PBEsol run on MnHg2S3 (space group I-4m2) finished: total magnetic moment per atom = 0.00 μ_B/atom
PBEsol run on AlSb, freestanding sheet finished: work function = 4.14 eV
PET-OMAD-S (machine-learned potential) run on ScAlO₃ (space group C2/m), under biaxial strain of -1.5% in the (001) plane finished: mean atomic volume = 10.1 Å³ per atom [lab value: unstrained ScAlO3 (Pnma): volume = 9.30 Å³/atom (diffraction)]
PBE+D3(BJ) run on Al₂NP (space group R3m), under biaxial strain of +2% in the (0001) plane finished: lowest zone-centre optic mode frequency (negative when imaginary) = 149.4 cm⁻¹
PBE run on Cr₂MoO₉ (space group Cmmm) finished: mean atomic volume = 13.6 Å³ per atom
WC run on L12 Fe₃Pt finished: electronic density of states near the Fermi level (within about 0.2 eV) = 1.098 states/eV per atom, average Fermi velocity = 3.240 10⁵ m/s, spin polarization near E_F = -49.91 %, largest single-site spin moment (m_max) = 2.705 μ_B [lab value: ordered moment = 2.7 μB (ordered fcc, for Fe)]
PET-OMAD-S (machine-learned potential) run on SrHf5 (space group P2/m), +0.75% uniaxial strain along [010] finished: mean atomic volume = 24.0 Å³ per atom
PET-OMat-S (machine-learned potential) run on scheelite HfGeO₄, -1% uniaxial strain parallel to [100] finished: strain energy = 1.064 meV atom⁻¹, uniaxial stress σ (positive in tension) = -3.156 GPa
PBEsol run on Pb₂MgSSe₂ (space group Immm) finished: electron effective mass = 0.20 m0
LDA run on CoNi3Si2 (space group P-3m1) finished: electronic density of states near the Fermi level (within about 0.2 eV) = 0.553 states/eV per atom
r²SCAN run on TiNbCN (space group P4/mmm), on the lattice of ZrNbCN finished: mean nearest-neighbour distance = 2.249 angstrom, mean Ti-site bond distance (CN = 6) = 2.275 angstrom
WC run on GaB₃P₄ (space group P-43m) finished: VRH shear modulus G = 108.2 GPa, isotropic Young's modulus in the Voigt–Reuss–Hill (VRH) scheme = 258.0 GPa, elastic stiffness constant C11 = 257.1 GPa, elastic stiffness constant C12 = 80.66 GPa, elastic stiffness constant C44 = 124.1 GPa
PET-MAD-S 1.6 (machine-learned potential) run on ordered Sc₀.₄In₀.₂Al₀.₄N (space group R-3m), under biaxial strain of -3.6% in the (11-20) plane finished: mean atomic volume = 9.8 Å³ per atom
PBE run on Au₄Zn (space group R-3m), under biaxial strain of -1.2% in the (0001) plane (remark: doubtful) finished: electronic density of states near the Fermi level (within about 0.2 eV) = 0.286 states/eV per atom, strain energy = 2.834 meV atom⁻¹
HSE06@PBE run on β-Li₃PO₄, under biaxial strain of +1.5% in the (100) plane finished: calculated smallest direct gap = 7.617 eV [lab value: unstrained Li3PO4 (Pnma): optical gap = 8.16 eV (single crystal, 293 K, optical absorption edge at K = 100 cm-1)]
PBE run on ordered Sn₀.₂₅Si₀.₂₅Ge₀.₅ (space group Pmm2), 1 GPa finished: unit-cell edge length a = 4.138 angstrom, lattice parameter b = 4.171 angstrom, c-axis lattice parameter = 5.884 angstrom, D_calc = 4.775 g/cc, mean nearest-neighbour distance = 2.506 angstrom, shortest Ge–neighbor distance in the first coordination shell = 2.464 angstrom
PBE+U run on LiTmV₂O₆ (space group C2/c) finished: mean atomic volume = 11.2 Å³ per atom
PBE run on high quartz (SiO₂), (0001) plane strained biaxially by +1.6%, remaining dimensions unchanged finished: calculated smallest direct gap = 5.881 eV [lab value: unstrained SiO2 (P42/mnm): optical gap = 8.75 eV (single crystal, 290 K, optical absorption threshold)]
PBEsol run on AuAl₃ (space group I4/mmm) finished: mean atomic volume = 16.2 Å³ per atom
PBE run on BaGe (space group Cmcm), +2% uniaxial strain along [100] finished: unit-cell edge length a = 5.198 angstrom, lattice parameter b = 12.13 angstrom, c-axis lattice parameter = 4.333 angstrom, D_calc = 5.106 g/cc, mean nearest-neighbour distance = 3.086 angstrom, shortest Ge–neighbor distance in the first coordination shell = 2.678 angstrom [lab value: BaGe (Cmcm): a = 5.057, b = 11.942, c = 4.299 Å (on the paper's own axes)]
HSE06 run on ordered In₀.₂₅Ga₀.₇₅Te (space group P3m1) finished: calculated smallest direct gap = 0.906 eV
HSE06 run on WZ AlAs finished: calculated smallest direct gap = 2.546 eV [lab value: AlAs (zincblende, F-43m): smallest direct gap = 3.03 eV (300 K, excitonic gap, photoluminescence)]
PET-OMat-S (machine-learned potential) run on L12 ScPd3 (space group Pm-3m) finished: mean atomic volume = 16.1 Å³ per atom [lab value: volume = 15.50 Å³/atom (diffraction)]
MACE-MPA-0+D3(BJ) (machine-learned potential) run on ordered In₀.₂₅Ga₀.₂₅Al₀.₅N (space group P-42m), 5 GPa (remark: without LO-TO splitting) finished: ω_max(Γ) = 706 cm⁻¹